DFT results

Within DD-r2SCANH, triclinic SiAsS (P-1) (ε_[100] = -1.2%, uniaxial) is found to have a calculated smallest direct gap of 2.948 eV.
Within PBEsol, tetragonal Mg-Al compound Mg4Al (I4/m) is found to have a calculated band gap of 0.0 eV.
trigonal ordered Ga1.5Al0.5NP (P3m1) was studied in HSE06, where its formation energy equals -0.4 eV per atom.
Within LDA, orthorhombic Al3AsSb2 (Imm2) is found to have an electron effective mass of 0.35 electron masses.
Within PBEsol, monoclinic ordered In0.25Ga0.25Al0.5P (Cm) (-3% equibiaxial strain in (001)) is found to have an energy relative to the unstrained cell of 17.70 meV/atom and a mean in-plane stress, positive in tension of -4.491 GPa.
monoclinic ordered Mg0.5Zn1.5SiO4 (Cm) was studied in r2SCAN+D4, where its volume equals 9 Å³ per atom.
Within r2SCAN, trigonal ordered ZnS0.25Se0.75 (P3m1) (-0.5% equibiaxial strain in (0001)) is found to have a volume of 22 Å³ per atom.
CuPt-ordered InP0.5As0.5 was studied in r2SCAN, where its volume equals 27 Å³ per atom.
Within vdW-DF3-opt2, orthorhombic InS (Pnnm) is found to have a volume of 24 Å³ per atom. In experiments on it, the volume is 23.29 Å³/atom (diffraction).
cubic cesium strontium cadmium chloride Cs2SrCdCl6 (Fm-3m) (+0.8% equibiaxial strain in (110)) was studied in r2SCAN+D4 (remark: without LO-TO splitting), where its highest zone-center phonon equals 284 cm⁻¹.
Within HSE06, kesterite Cu2ZnGeS4 (I-4) (+1.5% biaxial strain in the (110) plane) is found to have a calculated band gap of 1.9 eV. Experiment gives unstrained Cu2ZnGeS4 (I-4) a band gap of 2.11 eV (10 K, optical transmission).
Within PET-OMat-S (machine-learned potential), orthorhombic rubidium sodium hafnium telluride Rb2Na2HfTe4 (C222) (remark: without LO-TO splitting) is found to have a highest zone-center phonon of 209 cm⁻¹.